## NaCl-type strontium monoxide
PBE+D3 results
remark: of the electrons alone, at long wavelengths
refractive index n: 1.95
n_max − n_min: 0.000
observed: refractive index = 1.871 (at 589 nm)

## tetragonal copper(II) metaborate [I-42d]
HSE06+D3 results
remark: of the electrons alone, at long wavelengths
refractive index n: 1.77
n_max − n_min: 0.0221
observed: refractive index = 1.75 (at 589 nm), size of the birefringence = 0.0031 (at 800 nm, 293 K, static birefringence at the 1.55 eV probe energy)

## scheelite-type NaIO4 [I41/a]
PBE results
remark: of the electrons alone, at long wavelengths
refractive index n: 1.75
n_max − n_min: 0.0555
observed: refractive index = 1.743 (powder, at 589 nm, along c, grain immersion in white light)

## zinc-blende gallium(III) antimonide
HSE06+D3 results
remark: of the electrons alone, at long wavelengths
refractive index n: 3.63
n_max − n_min: 0.000
observed: refractive index = 3.8 (optical region)

## HgSb4S8 [C2/c]
RPBE results
remark: it relaxed far from the starting structure; of the electrons alone, at long wavelengths
refractive index n: 2.00
n_max − n_min: 0.601

## zinc-blende ZnSe [F-43m], at the r²SCAN equilibrium geometry
HSE06 results
remark: on the structure from r²SCAN, of the electrons alone, at long wavelengths
refractive index n: 2.46
n_max − n_min: 0.000
observed: refractive index = 2.4 (mean value)

## monoclinic neodymium(III) phosphate [P21/c]
r²SCAN+D3 results
remark: of the electrons alone, at long wavelengths
refractive index n: 1.82
n_max − n_min: 0.0683
observed: refractive index = 1.793 (monazite, at 589 nm, least principal value, natural mineral)

## orthorhombic diantimony triselenide
r²SCAN+D3 results
remark: of the electrons alone, at long wavelengths
refractive index n: 3.87
n_max − n_min: 1.11
observed: refractive index = 5.132 (at 633 nm, crystalline state, ellipsometry)

## Bi4Ge3O12 [I-43d]
BLYP results
remark: of the electrons alone, at long wavelengths
refractive index n: 2.10
n_max − n_min: 0.000
observed: refractive index = 2.15 (undoped)

## RbCoF3 [Pm-3m], on the r2SCAN+U structure
PBEsol results
remark: on the structure from r²SCAN+U, of the electrons alone, at long wavelengths
refractive index n: 1.83
n_max − n_min: 0.000
observed: refractive index = 1.504 (powder, at 589 nm, grain immersion)

## BN [F-43m], on the r2SCAN+rVV10 structure
r2SCAN results
remark: of the electrons alone, at long wavelengths
refractive index n: 2.11
n_max − n_min: 0.000
observed: refractive index = 2.1 (zincblende); BN (hexagonal layered (hBN), P63/mmc): size of the birefringence = 0.9 (single crystal, at 250 nm, optically negative, imaging spectroscopic ellipsometry)

## weissbergite (thallium antimony disulfide), at the r2SCAN+rVV10 geometry
r²SCAN with spin-orbit coupling results
remark: by independent particles and with the shift to HSE06's gap, at long wavelengths
refractive index n: 3.09
n_max − n_min: 0.509

## cubic Cu3CdTi4O12 [Im-3]
PBE results
remark: of the electrons alone, at long wavelengths
refractive index n: 3.28
n_max − n_min: 0.000

## Bi2ZnB2O7 [Pba2]
PBE0 results
remark: of the electrons alone, at long wavelengths
refractive index n: 2.00
n_max − n_min: 0.0672

## tetragonal barium dioxide
HSE06+D3 results
remark: of the electrons alone, at long wavelengths
refractive index n: 1.81
n_max − n_min: 0.0758
observed: refractive index = 1.85 (at 589 nm, greatest principal value)

## tetragonal calcium wolframate [I41/a]
HSEsol results
remark: of the electrons alone, at long wavelengths
refractive index n: 1.87
n_max − n_min: 0.0131
observed: refractive index = 1.92 (tetragonal, anisotropic), size of the birefringence = 0.016 (scheelite, single crystal, at 589 nm)

## GdFeO3-type barium zirconium trisulfide
revPBE+D3 results
remark: of the electrons alone, at long wavelengths
refractive index n: 3.08
n_max − n_min: 0.0362